- Zr2Ru3CoSi2Ge (Amm2): PET-OMat-S (machine-learned potential) cell volume per atom 15.2 A^3/atom
- C (R-3m), -0.5% uniaxial strain along [0001]: GFN1-xTB (tight binding) cell volume per atom 8.6 A^3/atom [lab value: unstrained C (Fd-3m): volume 5.67 Å³/atom (303 K, diffraction)]
- MnPd8 (I4/mmm), -1% biaxial strain in the (110) plane: r2SCAN meta-GGA cell volume per atom 14.8 A^3/atom
- CdHg3S4 (P-43m): HISS cell volume per atom 25.3 A^3/atom
- cubic perovskite SrNbO3: r2SCAN meta-GGA cell volume per atom 13.2 A^3/atom [lab value: SrNbO3 (Pnma): volume 13.07 Å³/atom (diffraction)]
- YVOSe2 (C2/m, No. 12), ferromagnetic order: DFT (PBEsol) cell volume per atom 17.2 A^3/atom
- BaCoRh4P2 (Immm): PET-OMat-S (machine-learned potential) cell volume per atom 16.0 A^3/atom
- ordered Mg0.5Cd0.5S0.5Se0.5 (R3m, No. 160), uniaxial strain ε = -1.5% along [0001]: HSE06 hybrid DFT cell volume per atom 25.7 A^3/atom
- ordered Hf0.75Ti0.25RhGe (Pm, No. 6): HSE06 hybrid DFT cell volume per atom 16.0 A^3/atom
- C5Cl3MnO5Sn (P21/c), -1% biaxial strain in the (001) plane: rVV10 cell volume per atom 18.9 A^3/atom [lab value: unstrained C5Cl3MnO5Sn (P21/c): volume 20.69 Å³/atom (diffraction)]
- ordered Ga0.4Al0.6As (Cm, No. 8): r2SCAN meta-GGA cell volume per atom 22.8 A^3/atom
- Co2PtNi3 (P3m1, No. 156), -2.4% (0001) biaxial strain: MACE-MPA-0 (machine-learned potential) cell volume per atom 11.7 A^3/atom
- SrCa2In4O9 (R32): r2SCAN meta-GGA cell volume per atom 14.1 A^3/atom
- Ba2Cu2BiAs (Pmma, No. 51): PET-MAD-S 1.6 (machine-learned potential) cell volume per atom 28.0 A^3/atom
- FeCo5Zn2 (I4/mmm, No. 139): MACE-MPA-0 (machine-learned potential) cell volume per atom 11.8 A^3/atom
- La2GaTe (R-3m): HSE06 hybrid DFT cell volume per atom 32.6 A^3/atom
- Ca4Au3Sb (I4/mmm, No. 139): PET-MAD-S 1.6 (machine-learned potential) cell volume per atom 24.9 A^3/atom
- NaC9H7O7 (P-1, No. 2), uniaxial strain ε = -1.5% along [001]: r2SCAN meta-GGA cell volume per atom 10.0 A^3/atom [lab value: unstrained NaC9H7O7 (P-1): volume 10.08 Å³/atom (296 K, diffraction)]
- WRu2Pt (Amm2, No. 38), -2% (001) biaxial strain: DFT (PBEsol) cell volume per atom 14.0 A^3/atom
- Sn3SeTe2 (I4/mmm), at 3 GPa: SevenNet-0 (machine-learned potential) cell volume per atom 29.2 A^3/atom
- SrRuNi3O8 (R-3m): r2SCAN meta-GGA cell volume per atom 13.1 A^3/atom
- Mo4NiGaC2 (P-6m2, No. 187): rSCAN cell volume per atom 12.8 A^3/atom
- Co9AgCu2 (P-1, No. 2), -1.5% (001) biaxial strain: HSE06 hybrid DFT cell volume per atom 12.4 A^3/atom
- ordered Cs2SeTe0.5S1.5 (P1, No. 1), P1 configuration, 75% heteroatomic pairs: PET-MAD-S 1.6 (machine-learned potential) cell volume per atom 38.4 A^3/atom